formula  symmetry  case  functional  remark  K_0 [GPa]  measured
tetragonal beryllium mercury magnesium telluride BeHg₂MgTe₄  I4̄  -  MACE-MPA-0 (machine-learned potential)  -  39  -
cubic Ru-Cu-Ga-Al compound RuCuGaAl  F4̄3m  -  MACE-MPA-0 (machine-learned potential)  -  174  -
monoclinic Li₂Ga₂S₃Se  C2  -  DFT-PBEsol  -  45  -
otavite (CdCO3)  R-3c  at 4.5 GPa  PET-OMAD-S (machine-learned potential)  -  121  CdCO3 (R-3c) at ambient pressure: bulk modulus 97 GPa
trigonal Ca-Sc-Cu-Ga compound CaScCu₂Ga₂  P3̄m1  -  DFT-PBEsol  -  72  -
cubic ordered Sn₀.₁₂₅Si₀.₈₇₅C  F4̄3m  -  DFT-PBEsol  -  207  -
tetragonal Sr-Ag-Ga compound SrAg₃Ga  I4mm  -  DFT (r2SCAN)  -  62  -
cubic Na₄Ca₄As₃P  P4̄3m  -  PET-OMAD-S (machine-learned potential)  -  35  -
FeC2N2SeS  Cm  -  rVV10  not the ground state  25  -
tetragonal Ti-W-Cu compound Ti₂WCu  P4/mmm  -  EAM (force field)  doubtful: it relaxed to a cell whose proportions differ from the given one's by over 8%  159  -
rhombohedral magnesium scandium hafnium oxide MgSc₂HfO₆  R3̄  -  PET-OMAD-S+D3(BJ) (machine-learned potential)  -  127  -
cubic Nb-Sn-Ir compound Nb₆SnIr  Pm3̄  -  DFT-PBEsol  -  205  -
monoclinic ordered Ge₀.₂₅Si₀.₇₅  P2/m  -  DFT-PBEsol  -  88  -
orthorhombic Ca-Ag-Zn compound Ca₃Ag₂Zn  Cmmm  -  PET-MAD-S 1.6 (machine-learned potential)  -  41  -
monoclinic Au₂HgSiS₂Se₂  C2  -  DFT-PBEsol  -  18  -
tetragonal W-Nb-Mo-Al compound WNbMoAl  P4mm  -  MACE-MPA-0 (machine-learned potential)  -  204  -
rhombohedral HgAlPSe  R3m  -  DFT-PBEsol  -  68  -
tetragonal CaPtGeSi₂  I4mm  -  HISS  -  110  -
cubic Cd-Rh-Ni-Pb compound CdRhNiPb  F4̄3m  -  MACE-MPA-0 (machine-learned potential)  -  105  -
rhombohedral potassium lithium arsenide KLi₂As  R3m  -  PET-OMat-S (machine-learned potential)  -  19  -
RuPdNi2Si2  P4mm  -  DFT-PBEsol  -  232  -
scheelite-type ZrGeO₄  -  at a pressure of 15 GPa  PET-OMAD-S (machine-learned potential)  -  283  ZrGeO4 (I41/a): bulk modulus 238 GPa (high-pressure angle-dispersive powder X-ray diffraction)
trigonal Zn₂Hg₂Se₃Te  P3m1  -  Stillinger-Weber (force field)  -  58  -
tetragonal Y-Ag-Sn compound Y₂AgSn  P4/mmm  -  hybrid DFT (HSE06)  -  66  -
rhombohedral Al₄PAsSb₂  R3m  -  DFT-PBEsol  -  63  -
monoclinic V-Zn compound VZn  P2₁/m  -  PET-MAD-S 1.6 (machine-learned potential)  -  150  -
CuGaCl4  I-4  -  DFT-PBEsol  -  7  -
cubic cesium strontium calcium chloride Cs₂SrCaCl₆  Fm3̄m  -  DFT-PBEsol  -  25  -
orthorhombic indium gallium antimonide InGa₂Sb₃  Pmm2  -  PET-MAD-S 1.6 (machine-learned potential)  -  45  -
orthorhombic hafnium platinum silicide HfPtSi  Pnma  -  DFT (r2SCAN)  -  208  -
monoclinic calcium lead tin telluride CaPb₂SnTe₄  P2/m  -  optPBE-vdW  -  38  -
orthorhombic Nb-Ni compound Nb₂Ni  Fmmm  -  hybrid DFT (HSE06)  -  195  -